DFT results

- PtS2 (platinum sulfide) (P-3m1, trigonal): PET-MAD-S 1.6+D3(BJ) (machine-learned potential) (remark: doubtful: it relaxed to a cell whose proportions differ from the given one's by over 8%) V/N 18.5 Å3/atom; vs expt.: volume = 18.26 Å³/atom (diffraction)
- L12 AlNi3: PBE volumetric mass density 7.435 g/cm3, mean NN distance 2.522 angstrom, lattice parameter along the a axis 3.566 angstrom, average bond length from Ni to its 12 closest atoms 2.522 angstrom, average bond length from Al to its 12 closest atoms 2.522 angstrom; vs expt.: density = 7.5 g/cm³, a = 3.56 Å
- tetragonal Fe2B (I4/mcm), (101) surface, 8.0 Å film: PBEsol mean NN distance 2.071 angstrom, film thickness (nucleus to nucleus) 6.821 angstrom, smallest interatomic separation 1.993 angstrom
- WMo2SnTe8 (tungsten molybdenum tin telluride) (Pm, monoclinic), Te-site P (site 8 of 8), on 1 of 16 sublattice sites: vdW-DF-C09 DOS within ~0.4 eV of EF 0.473 states/eV per atom
- CoAuAl3 intermetallic (P3m1, trigonal), (11-20) slab, slab thickness = 6.1 Å: LDA DOS within ~0.2 eV of EF 0.462 states/eV per atom
- (001)-oriented NaScSi2O6 surface (C2/c, monoclinic), slab thickness = 5.1 Å: LDA ionisation energy 6.18 eV
- BaZrO3 (barium zirconium oxide) (I4/mcm, tetragonal): r2SCAN V/N 14.9 Å3/atom; vs expt.: BaZrO3 (Pm-3m): volume = 14.73 Å³/atom (diffraction)
- (001)-oriented B1 NbC surface, slab thickness = 13.5 Å: PBEsol DOS within ~0.2 eV of EF 0.352 states/eV per atom
- In2PAs (P3m1, trigonal), In-site Sn (next to 3 As and 1 P), on 1 of 18 sublattice sites: PET-MAD-S 1.6+D3(BJ) (machine-learned potential) energy of substitution 0.45 eV
- (100)-oriented rutile MoO2 surface (P42/mnm, tetragonal), slab thickness = 11.7 Å: optB88-vdW electron work function 4.92 eV; vs expt.: MoO2 (P21/c): work function = 5.9 eV (photoemission spectroscopy)
- InSbSeTe2 (R3m), sheet, 1 layer: PET-OMat-S+D3(BJ) (machine-learned potential) cleavage energy 0.50 J m-2
- CdBiO2Br (P21/m), (010) surface, 4.2 Å film: PBE (remark: doubtful: it includes the strain energy of another functional's geometry) specific surface energy 0.46 J m-2
- Y2TaNbO8 (yttrium tantalum niobium oxide) (P2, monoclinic), neutral interstitial Ta, simulation box of 24 atoms: LDA (remark: doubtful) net spin magnetization integrated over the cell 0.385 Bohr magnetons, largest on-site spin moment 0.094 Bohr magnetons
- Ba2ZrTiO6 (barium zirconium titanium oxide) (P4/mmm, tetragonal): rigid-ion Morse (force field) V/N 13.8 Å3/atom
- NaReO4 (sodium rhenium oxide) (C2/c, monoclinic): HSEsol calculated largest spacing between adjacent energy levels near the Fermi level 4.852 eV, calculated gap between the highest occupied and lowest unoccupied levels 4.852 eV
- LiAgSnAs2 (lithium silver tin arsenide) (P-4m2, tetragonal): PBE V/N 23.7 Å3/atom
- ZrTa2C3 (zirconium tantalum carbide) (P-3m1, trigonal): vdW-DF-cx DOS within ~0.2 eV of EF 0.288 states/eV per atom
- (001)-oriented rock salt SrO surface (Fm-3m, cubic), slab thickness = 7.8 Å: PBE specific surface energy 0.52 J m-2
- Li2Si (lithium silicide) (R-3m, rhombohedral), Li-site Zn (11-fold site), on 1 of 16 sublattice sites: PBEsol DOS within ~0.4 eV of EF 0.197 states/eV per atom
- Os4Cd3Si3 (osmium cadmium silicide) (C2/m, monoclinic), (100) slab, slab thickness = 21.0 Å: r2SCAN electron work function 3.83 eV
- 1T-TiSe2, Se-site As, with 25% arsenic: r2SCAN+D3(BJ) lattice parameter along the a axis 3.470 angstrom, unit-cell parameter c 5.992 angstrom, average nearest-neighbor distance at the 3-coordinate dopant site 2.614 angstrom, per-atom volume change ΔV/V0 -4.322 %
- W3SiC4 (P-43m, cubic): PBEsol V/N 12.1 Å3/atom
- ReCoP (rhenium cobalt phosphide) (Pnma, orthorhombic): PET-OMat-S (machine-learned potential) bulk modulus B 272 GPa
- MnZnTe2 (manganese zinc telluride) (Pnnm, orthorhombic), (001) slab, slab thickness = 8.3 Å: LDA electron work function 4.86 eV